First-principles data

HSE predicts that SiSe (space group No. 36) has a calculated minimum direct band gap of 1.185 eV. r²SCAN predicts that Ga4Se3S5 (space group P1) (-2.4% biaxial strain in the (001) plane) has a calculated minimum direct band gap of 1.320 eV. GGA-PBEsol gives Cs2CdSnBr6 (space group Fm-3m) a calculated minimum direct band gap of 1.900 eV. HSE gives Sn$_{2}$InLiO$_{6}$ (space group No. 146) a calculated minimum direct band gap of 3.420 eV. HSE predicts that MgZn2Se3 (space group I-4m2) (-3% biaxial strain in the (001) plane) has a calculated minimum direct band gap of 2.774 eV. DD-PBE0 gives K$_{3}$RbFr$_{2}$H$_{6}$ (space group No. 8) a calculated minimum direct band gap of 4.660 eV. HSE predicts that WAl$_{2}$O$_{6}$ (space group No. 162) (at 10 GPa) has a calculated minimum direct band gap of 4.397 eV. GGA-PBEsol gives Zn$_{2}$Cd$_{3}$Te$_{5}$ (space group No. 44) a calculated minimum direct band gap of 0.778 eV. Experimentally, Zn0.40Cd0.60Te (alloy, F-43m) has a band gap of 1.84 eV (film, 4.5 K, exciton photoluminescence plus binding energy). GGA-PBEsol gives vacancy-ordered double perovskite SnCs$_{2}$Br$_{6}$ a calculated minimum direct band gap of 1.275 eV. HSE predicts that Si4GeSn3 (space group Cmm2) (+1.5% biaxial strain in the (001) plane) (remark: doubtful) has a calculated minimum direct band gap of 0.241 eV. HSE predicts that InLiNa$_{2}$Br$_{2}$Cl$_{4}$ (space group No. 1) (-1.6% uniaxial strain along [100]) has a calculated minimum direct band gap of 4.685 eV. evGW@r2SCAN gives HfBaSb$_{2}$O$_{8}$ (space group No. 12) (on the lattice of BaHfAs2O8) a calculated minimum direct band gap of 5.309 eV. r²SCAN predicts that YBaSe$_{2}$F (space group No. 123) (-1% biaxial strain in the (001) plane) has a calculated minimum direct band gap of 2.276 eV. HISS gives Cu$_{2}$GeS$_{2}$Se (space group No. 44) (+1% biaxial strain in the (001) plane, other dimensions held) (remark: doubtful) a calculated minimum direct band gap of 1.184 eV. MGGAC gives CuCa$_{2}$O$_{2}$I (space group No. 166) a calculated minimum direct band gap of 3.046 eV. HSE06+D3(BJ) predicts that 2H-SnS2 (space group P-3m1) (at 1.5 GPa) has a calculated minimum direct band gap of 2.826 eV. When SnS2 (P-3m1) at ambient pressure is measured, the smallest direct gap is 2.88 eV (optical measurement). HISS+SOC gives Hg2MgSTe2 (space group Cm) a calculated minimum direct band gap of 1.012 eV. GGA-PBEsol predicts that GaAlN2 (space group P-4m2) (at 10 GPa) has a calculated minimum direct band gap of 3.021 eV. DD-PBE0 predicts that CdRuCaH$_{6}$ (space group No. 8) (on the lattice of BaRuCdH6) has a calculated minimum direct band gap of 3.212 eV. HSE gives Sr2Si3GeO10 (space group P-1) a calculated minimum direct band gap of 6.079 eV. HSE gives AlIn$_{5}$P$_{6}$ (space group No. 156) a calculated minimum direct band gap of 1.723 eV. HSE predicts that Hg$_{2}$SiTe$_{4}$ (space group No. 121) has a calculated minimum direct band gap of 1.393 eV. DD-r2SCANH gives Ta$_{2}$BaO$_{6}$ (space group No. 162) a calculated minimum direct band gap of 7.106 eV. In experiments on Ta2BaO6 (tetragonal, P4/mbm), the band gap is 3.8 eV. HSE gives Al$_{4}$GaP$_{4}$As (space group No. 160) a calculated minimum direct band gap of 2.692 eV and a hole effective mass (harmonic mean over directions) of 0.341 m₀.